Benchmark for Heusler Ru2MnGe

Lattice constant a. In the lab it is 5.985 Å (powder). Calculations give 5.976 Å with PBE0, 5.972 Å with DFT-r2SCAN, 5.958 Å with r2SCAN+D4, 5.977 Å with DFT-HSE06, 5.908 Å with HSE06+D3, 6.04 Å with RPBE, 5.967 Å with r2SCANh, 5.928 Å with DFT-PBEsol, 6.061 Å with LAK, 5.881 Å with DFT (LDA), 6.154 Å with vdW-DF2, 5.969 Å with rev-vdW-DF2, 5.927 Å with HSEsol and 5.94 Å with vdW-DF-cx.